- Fe$_2$TiO$_5$ [Cc, monoclinic]: HSE06 computed bandgap 3.39 eV [lab value: Fe2TiO5 (Cmcm): band gap 2.2 eV]
- NaCrSe$_2$(10$\bar{1}$4) slab [R$\bar{3}$m, rhombohedral]: r2SCAN ionization potential (IP) 4.84 eV
- Nb$_2$MnCoSi$_2$ [Pmc2$_1$, orthorhombic]: r2SCAN, by a search for non-collinear orders M$_{tot}$ (noncollinear) 0.00 μB per formula unit
- LaTaON$_2$ [I2$_1$2$_1$2$_1$, orthorhombic]: r2SCAN+rVV10 magnetization M 0.00 μB/atom
- double perovskite Cs$_2$CuSbCl$_6$: HSEsol atomic volume 27.4 Å^3/atom
- ScMg$_3$TiSb$_4$ [P6$_3$/mmc, hexagonal]: r2SCAN+rVV10 magnetization M 0.00 μB/atom
- Li$_5$AgHg$_3$Sb$_4$ [P$\bar{4}$3m, cubic]: G₀W₀@HSE06 with spin-orbit coupling signed inversion gap at the G0W0 level (negative when bands are inverted) -0.15 eV, energy margin of the class assignment at the G0W0 level 0.15 eV, lasting inversion energy E$_{inv}$ at the G_0W_0 level -0.15 eV
- Mn3GeB [Pm-3m], (310) surface: r2SCAN specific surface energy 1.41 J/m2
- Nb$_2$RuRh$_4$Pt(100) slab [I4/mmm, tetragonal]: r2SCAN vacuum work function 4.23 eV
- BaMn$_2$SbP [I4mm, tetragonal]: r2SCANh atomic volume 25.2 Å^3/atom
- Fe3GaO6 [R-3]: r2SCAN+U largest local moment 3.95 μ_B, volume magnetization μ$_{0M}$ 0.00 T, energetic preference for ferromagnetism over the lowest-lying alternative ordering -180 meV per magnetic atom
- BaTaAg [P-3m1]: r2SCAN E$_f$ -0.11 eV/atom
- NaSnAs [P6$_3$mc, hexagonal]: r2SCAN density ρ 4.39 g cm⁻³, decomposition energy ΔE$_d$ (compound minus competing phases) -26 meV per atom, cohesion energy 2.81 eV/atom
- Sr$_2$LaSi [P2$_1$/c, monoclinic]: r2SCAN atomic volume 39.7 Å^3/atom
- LaHfSbO5 [C2/m]: r2SCAN+rVV10 density ρ 7.53 g cm⁻³, decomposition energy ΔE$_d$ (compound minus competing phases) 141 meV per atom, cohesion energy 6.50 eV/atom
- CuZr$_2$N$_3$ [P$\bar{6}$m2, hexagonal]: r2SCAN computed smallest valence-to-conduction band separation at the same k-point 2.09 eV
- ZrSbN$_3$ [R3c, rhombohedral]: r2SCAN atomic volume 12.4 Å^3/atom
- LiV$_3$Te$_4$(30$\bar{3}$1) slab [P6$_3$/mmc, hexagonal]: r2SCAN+rVV10 specific surface energy 0.89 J/m2
- Ta2O2N [P63/m]: r2SCAN atomic volume 11.7 Å^3/atom
- Ca$_2$Lu$_3$Co$_5$C$_5$ [P4$_2$, tetragonal]: r2SCAN shear modulus G 62 GPa, Young's modulus E 157 GPa
- NiCoMoS$_4$ [R3m, rhombohedral]: r2SCAN+rVV10 density ρ 5.24 g cm⁻³, cohesion energy 4.69 eV/atom, Fermi-level density of states 0.467 per eV per atom
- Mo$_2$O$_3$ [Pbcn, orthorhombic]: derived from the RPA on the spins' coupling (on r2SCAN+U's orbitals) RPA energy of the ferromagnetic state relative to the most stable antiparallel order 233 meV per magnetic atom
- Cs$_5$InTe$_4$ [I$\bar{4}$2m, tetragonal]: r2SCAN+rVV10 density ρ 2.78 g cm⁻³, cohesion energy 2.68 eV/atom
- MnGaB [C2/m]: r2SCAN largest local moment 3.23 μ_B, volume magnetization μ$_{0M}$ 0.39 T, magnitude of the spin polarisation of the Fermi-level density of states 4 %, energetic preference for ferromagnetism over the lowest-lying alternative ordering -4 meV per magnetic atom
- Ba$_2$Sr$_2$BeO$_5$ [P$\bar{3}$m1, trigonal]: r2SCAN magnetization M 0.00 μB/atom
- Cu2MoTe5 [P2]: r2SCAN+rVV10 E$_f$ -0.09 eV/atom
- MnRhZrO$_5$ [Cc, monoclinic]: r2SCAN+U density ρ 6.10 g cm⁻³, decomposition energy ΔE$_d$ (compound minus competing phases) 87 meV per atom
- Bi$_2$HgO$_6$ [P4$_2$/mnm, tetragonal]: r2SCAN E$_f$ -0.72 eV/atom
- 2H-BaMnO$_3$ [P6$_3$/mmc, hexagonal]: derived from a Pourbaix diagram (r2SCAN+U, with tabulated energies of ions and oxides) worst-case Pourbaix instability ΔG$_{pbx}$ normalised per manganese atom (pH = 14, E = 0.6 to 1.5 V) 0.70 eV
- La$_2$ScAlO$_6$ [P2$_1$/c, monoclinic]: HSE06 computed bandgap 5.92 eV
- CoH [P6$_3$/mmc, hexagonal]: r2SCAN largest local moment 1.53 μ_B, volume magnetization μ$_{0M}$ 1.41 T, magnitude of the spin polarisation of the Fermi-level density of states 76 %, energetic preference for ferromagnetism over the lowest-lying alternative ordering 35 meV per magnetic atom [lab value: CoH (Fm-3m): ordered moment 1.3 μB (powder, for Co)]
- Al2SiO5 [Cmc21]: r2SCAN atomic volume 13.0 Å^3/atom [lab value: Al2SiO5 (P-1): volume 9.19 Å³/atom (diffraction)]